tetragonal perovskite SRO (space group I4/mcm), (001) biaxial strain, ε∥ = -3%, ε⊥ = 0 | PBEsol | density of electronic states g(E) within roughly 0.2 eV on either side of the Fermi level: 0.576 states/eV per atom | spin polarization around the Fermi energy: -12.72 % | maximum local spin moment: 0.710 μB; vs experimental value: unstrained SrRuO3 (Pnma): ordered moment 1.4 μB (for Ru, neutron powder diffraction)
Sr2ZrFeO6 (space group Fm-3m) | LDA | density of electronic states g(E) within roughly 0.2 eV on either side of the Fermi level: 0.360 states/eV per atom | spin polarization around the Fermi energy: -99.92 % | maximum local spin moment: 1.733 μB
CuSbS2 (space group R-3m) | PBE | density of electronic states g(E) within roughly 0.2 eV on either side of the Fermi level: 0.162 states/eV per atom | average band velocity magnitude at EF: 4.650 10⁵ m/s
WC-type molybdenum monocarbide | PBE | density of electronic states g(E) within roughly 0.2 eV on either side of the Fermi level: 0.216 states/eV per atom | average band velocity magnitude at EF: 5.515 10⁵ m/s
Zr2CoCu (space group Pm), +1.5% uniaxial strain along [001], other dimensions held | LDA | density of electronic states g(E) within roughly 0.2 eV on either side of the Fermi level: 0.904 states/eV per atom | average band velocity magnitude at EF: 2.263 10⁵ m/s
Zn₃Bi (space group I4/mmm), keeping the Zn₃Sn lattice | AM05 | density of electronic states g(E) within roughly 0.2 eV on either side of the Fermi level: 0.273 states/eV per atom | average band velocity magnitude at EF: 14.56 10⁵ m/s
NbSSe, sheet, +4.5% uniaxial strain in its plane, at right angles to a shortest lattice vector | LDA | density of electronic states g(E) within roughly 0.2 eV on either side of the Fermi level: 0.910 states/eV per atom | E_strain: 17.55 meV/atom | uniaxial stress (tension positive): 3.983 N/m
FeScO3 (space group R32), on the lattice of FeAlO3 | PBEsol | density of electronic states g(E) within roughly 0.2 eV on either side of the Fermi level: 0.522 states/eV per atom | spin polarization around the Fermi energy: -100 % | maximum local spin moment: 0.822 μB; vs experimental value: unstrained FeScO3 (R3c): ordered moment 3.71 μB (for Fe, roughly, at 5 K)
Co₂PtSi₆ (space group P-3m1) | PBE | density of electronic states g(E) within roughly 0.2 eV on either side of the Fermi level: 0.249 states/eV per atom
ZrTiSe₄, ultrathin sheet | LDA (remark: doubtful) | density of electronic states g(E) within roughly 0.2 eV on either side of the Fermi level: 0.186 states/eV per atom
CoPtPd2Si4 (space group Pm) | r²SCAN | density of electronic states g(E) within roughly 0.2 eV on either side of the Fermi level: 0.225 states/eV per atom
NbMoSe₄ (space group P-6m2), under biaxial strain of -1.2% in the (0001) plane | LDA (remark: doubtful: the differences between the cells may be largely numerical noise or rounding) | density of electronic states g(E) within roughly 0.2 eV on either side of the Fermi level: 0.482 states/eV per atom
CoNiTaSi (space group P4mm) | PBE | density of electronic states g(E) within roughly 0.2 eV on either side of the Fermi level: 0.676 states/eV per atom | average band velocity magnitude at EF: 2.417 10⁵ m/s
TaVWN₃ (space group Amm2), under 6 GPa | LDA | density of electronic states g(E) within roughly 0.2 eV on either side of the Fermi level: 0.399 states/eV per atom
TaVS₅ (space group Pm), under 3 GPa | r²SCAN | density of electronic states g(E) within roughly 0.2 eV on either side of the Fermi level: 0.327 states/eV per atom
NbWS₄ (space group Cm), under biaxial strain of +1% in the (100) plane | PBE+D3(BJ) | density of electronic states g(E) within roughly 0.2 eV on either side of the Fermi level: 0.439 states/eV per atom | E_strain: 2.631 meV/atom | average of the two in-plane principal stresses (tension taken as positive): 2.602 GPa